Compound	Space group	Case	Method	Remark	Result	observed
Na3HF2	Immm	+1.6% uniaxial strain along [001]	r²SCAN	-	V/N 12.7 Å3/atom	-
zinc metasilicate (ZnSiO3)	R3c	-	RPA@r²SCAN	-	enthalpy of formation -2.35 eV/atom	ZnSiO3 (phase not stated): formation enthalpy = -1260 kJ/mol (298 K)
TiCo7	Fm-3m	-	PBEsol	without LO-TO splitting	highest optical phonon frequency at Γ 296 cm-1	-
Sc2HfAg	P4/mmm	-	LDA	doubtful	density of states within about 0.2 eV of the Fermi energy 1.102 states/eV per atom; Fermi velocity averaged over the Fermi surface 2.652 10⁵ m/s	-
Co2AlSi	P4/mmm	-	r²SCAN	-	magnetic moment 0.31 μB per atom	-
CsKBrI	R3m	+1% uniaxial strain parallel to [0001]	r²SCAN	-	mean lateral strain ε_lat -0.386 %	-
lonsdaleite germanium	-	under biaxial strain of -1.2% in the (11-20) plane	rSCAN	-	V/N 22.6 Å3/atom	unstrained Ge (Fd-3m): volume = 22.64 Å³/atom (298 K, diffraction)
WPtCu	P-6m2	-	PBEsol	-	Debye temperature from elastic wave velocities 361.4 K	-
wurtzite boron monoarsenide	-	16 GPa	WC	-	calculated Eg (direct) 2.656 eV	BAs (F-43m) at ambient pressure: smallest direct gap = 4.12 eV (298 K, ellipsometry)
Mg6AgGa2	P-62m	-	PET-OMat-S (machine-learned potential)	-	enthalpy of formation -0.15 eV/atom	-
Rb2Ca2AsSb	P4mm	-	LDA	-	calculated band-gap energy 1.22 eV	-
ordered Ga0.5Al0.5N	R-3m	+0.75% uniaxial strain parallel to [0001]	LDA	-	strain energy 0.924 meV atom⁻¹; uniaxial stress σ (positive in tension) 4.493 GPa	-
TaVCu6Zn4	I4/mmm	-	PBEsol	without LO-TO splitting	highest optical phonon frequency at Γ 283 cm-1	-
Ca4RuN4	P-1	-	PET-OMat-S (machine-learned potential)	-	enthalpy of formation -0.67 eV/atom	-
AgGeSiP3	P1	-	PBEsol	-	lattice parameter a 3.757 Å; length of lattice vector b 5.551 Å; c-axis lattice parameter 6.609 Å; volumetric mass density 4.206 g/cm³; mean nearest-neighbour distance 2.279 Å; mean bond length at the P site for 4-fold coordination 2.348 Å	-
Mo3Cu	P2/m	at the lattice parameters of Mo3Ag	HSE12s	-	density of states within about 0.2 eV of the Fermi energy 0.579 states/eV per atom; Fermi velocity averaged over the Fermi surface 4.473 10⁵ m/s	-
Zr3C2	R3m	-	PET-OMAD-S (machine-learned potential)	-	V/N 15.4 Å3/atom	-
NbW	Cmmm	-	r²SCAN	-	ρ(300 K) 5.3 μΩ·cm	-
BeAlGaTe3Se	P1	-	r²SCAN	-	hole effective mass mh* harmonically averaged over directions 0.330 mₑ; ω_max(Γ) of the simulation cell 454.9 cm-1; BeAl2Te3Se–BeGa2Te3Se mixing energy (P1 endmembers as reference) 2.007 meV atom⁻¹	-
BaCu2GeSe4	I222	(001) plane strained biaxially by +1.5%, remaining dimensions unchanged	HSE06	-	calculated Eg (direct) 1.370 eV; strain energy 2.879 meV atom⁻¹; direction-averaged in-plane stress σip (positive for tension) 1.131 GPa	unstrained BaCu2GeSe4 (P3121): optical gap = 1.91 eV (at an unstated temperature)
Ti2S	P6_3/mmc	-	optB86b-vdW	-	enthalpy of formation -1.09 eV/atom	-
Ta3MoSiP3	Amm2	-	r²SCAN-L	-	calculated band-gap energy 0.00 eV	-
InAl2Se3	C2/m	-	HSE06+D3(BJ)	-	electron effective mass 0.44 mₑ	-
Rb2SF4Br2	I4/mmm	-	vdW-DF3-opt2	without LO-TO splitting	highest optical phonon frequency at Γ 473 cm-1	-